DFT results

Mg2O3V (P-3m1); r²SCAN (remark: doubtful: a missing or small moment may come from starting with too little spin, or none); density of states within about 0.2 eV of the Fermi level: 0.286 states/eV per atom
CS14 (R-3m), at 2 GPa; GW (G₀W₀@PBE); computed smallest direct gap: 3.973 eV
S3SnTh (P2_1/m); r²SCAN; electron effective mass: 0.88 m_e
AlGa4In3P8 (Pm), [100], [010] shear strain component = +4.5%; GGA-PBEsol; electron effective mass: 0.12 m_e
Fe2Co2Pd3 (R3m), +0.8% biaxial strain in the (0001) plane; MACE-MPA-0 (machine-learned potential); volume: 13.6 Å³/atom
I2Mg, isolated sheet; r²SCAN; hole mass (harmonic mean over directions): 0.641 m_e
Cu2Mo2O7 (P-1); GGA-PBEsol (remark: doubtful); static dielectric constant: 21.0
CoFeSe3 (Cmc2_1); GGA-PBEsol; lattice constant a: 3.466 Å; lattice constant b: 18.30 Å; lattice constant c: 4.842 Å; density: 7.607 g/cm³; mean distance to the nearest neighbour: 2.306 Å
Al8Fe4Ti (I4/mmm), at 5 GPa; r²SCAN (remark: doubtful); elastic constant C13: 58.07 GPa; elastic constant C33: 339.2 GPa; elastic constant C44: 76.70 GPa; largest spin moment on one atom: 1.797 μB; Poisson's ratio (Hill average): 0.225; longitudinal speed of sound in a polycrystal: 7.795 km/s
Sr4TiCoO8 (Cmmm), at 4 GPa; r²SCAN; magnetic moment: 0.07 μB/atom
corundum-type In2O3; GGA-PBEsol; volume: 12.8 Å³/atom [measured: volume 12.61 Å³/atom (diffraction)]
CdHg2S5Zn2 (R3m); GGA-PBEsol (remark: without LO-TO splitting); highest zone-center phonon: 332 cm-1